Q: What does r2SCAN+rVV10 give for TaNF2 in Cmcm?
A: The crystal density is 7.36 g cm⁻³ and the cohesive energy of the solid is 6.08 eV atom⁻¹.

Task: estimate the r²SCAN result for LiTaB3 in P6/mmm (no spin).
Answer: ΔHf -0.56 eV atom⁻¹

Q: What does r²SCAN give for Cr3MgN4 in Cmmm?
A: The V/N is 8.9 A^3/atom.

Q: What does DD-RSH-CAM with spin-orbit coupling give for R-Nb2O5?
A: The calculated band gap Eg is 4.72 eV.
In the lab, Nb2O5 (phase not stated) shows a band gap of 3.48 eV.

Task: estimate the r²SCAN result for the (01-15) surface of Ba3Lu4O9 in R32.
Answer: E_surf 1.11 J m⁻²

Task: estimate the HSE06 result for Bi6Ca4O13 in Amm2.
Answer: calculated Eg^SOC 2.87 eV, crystal density 7.15 g cm⁻³ and E_hull (compound itself excluded from the hull) 12 meV per atom
Experimentally, Bi6Ca4O13 (Amm2) has a band gap of 2.82 eV (powder, diffuse reflectance).

Task: estimate the r²SCAN result for Be2Zr3Si2Sb2 in P-3m1.
Answer: crystal density 6.02 g cm⁻³, E_hull (compound itself excluded from the hull) 124 meV per atom, cohesive energy of the solid 4.96 eV atom⁻¹ and electronic DOS g(EF) 0.27 per eV per atom

Task: estimate the r²SCAN result for Ir8Hf2CsSb2 in P4/mmm.
Answer: shear modulus 62 GPa and Young's modulus (Y) 151 GPa

Q: What does HSE06 give for CdGa4Sb4Se in R3m?
A: The calculated direct gap Eg^dir is 0.80 eV and the calculated Eg^SOC is 0.56 eV.

Q: What does HSE06 give for Pb3O4H2 in P-421c?
A: The calculated direct gap Eg^dir is 3.86 eV.

Q: What does HSE06 give for AlGa3N4 in Amm2?
A: The ΔHf is -0.74 eV atom⁻¹.

Task: estimate the r²SCAN result for HfLi2O3 in C2/c (element: O).
Answer: surface oxygen vacancy formation energy 6.60 eV

Q: What does r2SCAN+U give for CoNiLi2O4 in P-1?
A: The net magnetization is 0.00 μ_B/atom.

Task: estimate the DD-r2SCANH with spin-orbit coupling result for Mg2SbN3 in C2/m.
Answer: lowest direct band-to-band transition energy minus band gap in DD-r2SCANH 0.07 eV

Task: estimate the r2SCAN+D4 result for LuTe3 in P21/m.
Answer: calculated band gap Eg 0.00 eV

Q: What does r²SCAN give for ZrScC in F-43m?
A: The ΔHf is -0.65 eV atom⁻¹.

Task: estimate the r²SCAN result for Pd4Ge3As9(02-21) in R3.
Answer: molecular H2S adsorption energy (DFT, r2SCAN) -0.41 eV

Q: What does HSE06 give for Be2ZnBaO4 in P-62c?
A: The calculated band gap Eg is 4.36 eV.

Task: estimate the HSE06 result for Ca6TiO8 in Fm-3m.
Answer: calculated direct gap Eg^dir 5.25 eV, crystal density 3.31 g cm⁻³ and E_hull (compound itself excluded from the hull) 19 meV per atom

Task: estimate the G0W0 with spin-orbit coupling result for BeNaSb in P63/mmc.
Answer: calculated band gap Eg 1.64 eV

Task: estimate the r2SCAN+U result for FeCs2O4 in Pnma (element: O).
Answer: surface oxygen vacancy formation energy 1.07 eV

Task: estimate the r²SCAN result for AcY2S4 in Cmcm.
Answer: net magnetization 0.00 μ_B/atom

Task: estimate the HSE06 result for beta-AlNaO2.
Answer: ΔHf -2.67 eV atom⁻¹
In the lab, it shows a formation enthalpy of -1137.3 kJ/mol (298 K).

Task: estimate the r²SCAN result for As2O3 in P1.
Answer: net magnetization 0.00 μ_B/atom